Calculated properties

Compound & Space group & System & Theory & Remark & Result & experiment \\
\hline
Hf$_3$Se$_2$S$_7$ & P-1, triclinic & - & derived from a calculation of effective masses (r2SCAN on HSE06+D3's structure, without spin-orbit coupling) & - & electron mass in the lightest direction within the layers in r2SCAN 0.07 mₑ; ratio of the heaviest to the lightest electron mass within the layers in r2SCAN 676.4 & - \\
CaTlGa & P-6m2, hexagonal & - & DFT-PBE & - & magnetic moment 0.00 μB per atom & - \\
Na$_6$NHBr$_2$ & Fm-3m, cubic & - & DFT (r2SCAN) & - & formation energy -0.65 eV per atom & - \\
cubic perovskite CsCaCl3 & Pm-3m & - & r2SCAN+rVV10 & without LO-TO splitting & highest zone-center phonon 283 cm⁻¹ & - \\
Ag3CuCl4 & P-43m & - & DFT (r2SCAN) & - & formation energy -0.57 eV per atom & - \\
V$_3$RhH & Ama2, orthorhombic & - & r2SCAN+rVV10 & - & density 7.67 g/cm³; energy above competing phases 49 meV/atom; cohesive energy 4.87 eV/atom; states at Fermi level 0.79 per eV per atom & - \\
Na$_2$TlBO$_3$ & Pmmn, orthorhombic & - & DFT (r2SCAN) & - & theoretical band gap 3.04 eV & - \\
infinite-layer SrFeO$_2$ & P4/mmm, tetragonal & - & DFT (r2SCAN) & - & largest atomic moment 3.30 μB; magnetisation 0.00 T; lead of parallel spins over the best other order -141 meV per magnetic atom & ordered moment 3.6 μB (for Fe, at 10 K, by neutron diffraction, on a powder) \\
ThTaN$_3$ & R3c, rhombohedral & - & DFT (r2SCAN) & - & volume 13.3 Å³ per atom & - \\
KF$_3$ & R-3m, rhombohedral & start: r²SCAN & G0W0 from r2SCAN & - & least direct gap by G0W0 from r2SCAN 6.90 eV; excess of the least direct gap over the band gap by G0W0 from r2SCAN 0.06 eV & - \\
Ir$_6$GeP$_2$ & Immm, orthorhombic & - & DFT (r2SCAN) & - & density 16.14 g/cm³; energy above competing phases 54 meV/atom; cohesive energy 6.27 eV/atom; states at Fermi level 0.45 per eV per atom & - \\
BaCdTe$_2$ & Pnma, orthorhombic & - & DFT (r2SCAN) & - & volume 37.8 Å³ per atom & - \\
TlBiO2 & Pm & - & HSE06 with spin-orbit coupling & - & band gap with spin-orbit coupling in HSE06 1.98 eV; spin splitting at the valence edge in HSE06 3 meV; Rashba coefficient of the valence edge in HSE06 0.08 eV Å; share of the valence edge's spins on one axis in HSE06 91 %; overall share of the valence edge's spins on one axis in HSE06 91 %; spin splitting at the conduction edge in HSE06 63 meV & - \\
SrCd$_2$Sb$_2$ & P-3m1, trigonal & - & hybrid DFT (HSE06) & - & theoretical band gap 0.64 eV & - \\
MgSnGeO$_5$ & C2/c, monoclinic & - & hybrid DFT (HSE06) & - & formation energy -1.97 eV per atom & - \\
Li$_2$TlGaS$_4$ & I-4, tetragonal & - & DFT (r2SCAN) & - & formation energy -0.98 eV per atom & - \\
BaSn2As2 & R-3m & - & vdW-DF3-opt2 & - & density 5.88 g/cm³; states at Fermi level 0.02 per eV per atom & - \\
Li$_2$CaC & Pmmn, orthorhombic & - & DFT (r2SCAN) & - & formation energy 0.26 eV per atom & - \\
Mo$_2$Se$_3$S & P3m1, trigonal & - & hybrid DFT (HSE06) & - & theoretical band gap 1.21 eV & - \\
Cs2Rb2MoO5 & C2 & - & DFT (r2SCAN) & - & formation energy -1.96 eV per atom & - \\
BaAcTl$_2$ & P4/mmm, tetragonal & - & DFT (r2SCAN) & - & formation energy -0.48 eV per atom & - \\
CaTi3S6 & P-31m & - & DFT (r2SCAN) & - & formation energy -1.76 eV per atom & - \\
CsAuZn$_2$ & R-3m, rhombohedral & - & DFT (LDA) & - & theoretical band gap 0.00 eV & - \\
caesium bromate & R3m, rhombohedral & - & hybrid DFT (HSE06) & - & theoretical least direct gap 5.63 eV & - \\